Computed values

[PBE+D3(BJ)] H2 Li1 N1 in Fddd: average volume per atom = 7.4 Å3/atom [lab value: H2 Li1 N1 (I-4): volume = 8.15 Å³/atom (diffraction)]
[MACE-MPA-0 (machine-learned potential)] Cu2 Hf1 Sc1 in P4/mmm, uniaxial strain ε = -0.5% along [100]: average volume per atom = 17.1 Å3/atom